Calculated properties

We ran PET-MAD-S 1.6 (machine-learned potential) on B4P2AsSb (Pmm2) and found that its volume per atom is 14 Å³/atom. When RuO2 (P4_2/mnm) (uniaxial strain ε = +1% along [100]) is calculated with HSE12s, the density of states N(E) averaged over approximately EF ± 0.2 eV is 0.128 states/eV per atom, the elastic strain energy is 0.497 meV per atom and the uniaxial stress σ (positive in tension) is 1.589 GPa. When ScNaS2 (P-3m1) is calculated with vdW-DF-C09, the theoretical direct band gap is 2.329 eV. We ran r²SCAN+D3(BJ) on Te2Se (Cmcm) and found that its volume per atom is 31 Å³/atom. We ran rVV10 on PtSn2Hf2S10 (P-3m1) and found that its volume per atom is 22 Å³/atom. When Ruddlesden-Popper SnBa2O4 (uniaxial strain ε = -1% along [001]) is calculated with HSE06, the theoretical direct band gap is 4.859 eV, the elastic strain energy is 0.871 meV per atom and the uniaxial stress σ (positive in tension) is -1.583 GPa. We ran AM05 on MnAuSb (P4/nmm) (remark: not the ground state) and found that its volume per atom is 20 Å³/atom. Measurements on MnAuSb (F-43m) find a volume of 21.58 Å³/atom (diffraction). We ran r2SCAN on Ca2Mg2Au4AlGa (C222) (remark: doubtful) and found that its density of states N(E) averaged over approximately EF ± 0.2 eV is 0.421 states/eV per atom.